Simulation summary

L10 PdFe (space group P4/mmm)
functional: PBEsol
DOS within ~0.2 eV of E_F: 0.636 states/eV per atom
⟨v_F⟩: 4.701 10⁵ m/s
spin polarisation near the Fermi level: -57.49 %
maximum local spin moment: 2.881 μB
unscreened plasma energy averaged over polarisation directions: 6.494 eV
in-plane Drude plasma frequency: 6.575 eV
experiment: ordered moment = 3.01 μB (for Fe, extrapolated from room temperature to 0 K, by neutron diffraction)

NdS (space group Fm-3m), +2.4% uniaxial strain along [001], other dimensions held
functional: SCAN
DOS within ~0.2 eV of E_F: 1.243 states/eV per atom
⟨v_F⟩: 2.274 10⁵ m/s
spin polarisation near the Fermi level: 75.34 %
maximum local spin moment: 2.945 μB

RhPtAl2 (space group P4/mmm)
functional: PBE
DOS within ~0.2 eV of E_F: 0.412 states/eV per atom
⟨v_F⟩: 5.795 10⁵ m/s
elastic stiffness c11: 200.6 GPa
elastic stiffness c12: 214.6 GPa
elastic stiffness c13: 147.4 GPa
elastic stiffness c33: 301.1 GPa

PbBi2SnO6 (space group P4/mmm)
functional: PBE
DOS within ~0.2 eV of E_F: 0.161 states/eV per atom

HfRhGe (space group P-62m), (0001) in-plane biaxial strain of -3%
functional: r2SCAN
DOS within ~0.2 eV of E_F: 0.459 states/eV per atom
⟨σ_∥⟩ (tension positive): -9.566 GPa

W4Te3S5, sheet
functional: PBEsol
DOS within ~0.2 eV of E_F: 0.237 states/eV per atom

cubic lanthanum titanium trioxide (space group Pm-3m)
functional: LDA (VWN)
DOS within ~0.2 eV of E_F: 0.399 states/eV per atom

ordered Ge0.5Si2Sn0.5C2 (space group P3m1)
functional: SCAN
DOS within ~0.2 eV of E_F: 0.123 states/eV per atom

Ti2MnIr (space group P4/mmm)
functional: LDA
remark: doubtful
DOS within ~0.2 eV of E_F: 0.229 states/eV per atom
⟨v_F⟩: 4.082 10⁵ m/s

CuBiS3 (space group C2/m), at 6 GPa
functional: PBEsol
remark: doubtful
DOS within ~0.2 eV of E_F: 0.067 states/eV per atom

Sr2BiTaO6 (space group P4/mmm)
functional: r2SCAN
DOS within ~0.2 eV of E_F: 0.105 states/eV per atom

HfCrCN (space group P3m1)
functional: PBEsol
DOS within ~0.2 eV of E_F: 0.404 states/eV per atom
⟨v_F⟩: 3.120 10⁵ m/s

Ta2AsP (space group Imm2), -1% biaxial strain in the (001) plane
functional: PBEsol
DOS within ~0.2 eV of E_F: 0.136 states/eV per atom
ΔE vs. the undeformed cell: 3.963 meV atom⁻¹
⟨σ_∥⟩ (tension positive): -3.846 GPa

BeFeNi2 (space group P4/mmm), (001) in-plane biaxial strain of +2.25%
functional: LAK
DOS within ~0.2 eV of E_F: 0.440 states/eV per atom
⟨v_F⟩: 5.255 10⁵ m/s
spin polarisation near the Fermi level: -38.73 %
maximum local spin moment: 3.115 μB

PtNiGeSi (space group Pmn21), using the PtPdGeSi cell parameters
functional: PBEsol
DOS within ~0.2 eV of E_F: 0.328 states/eV per atom

HfTaTi2Si4 (space group Pmm2), at a pressure of 9 GPa
functional: PBEsol
DOS within ~0.2 eV of E_F: 0.546 states/eV per atom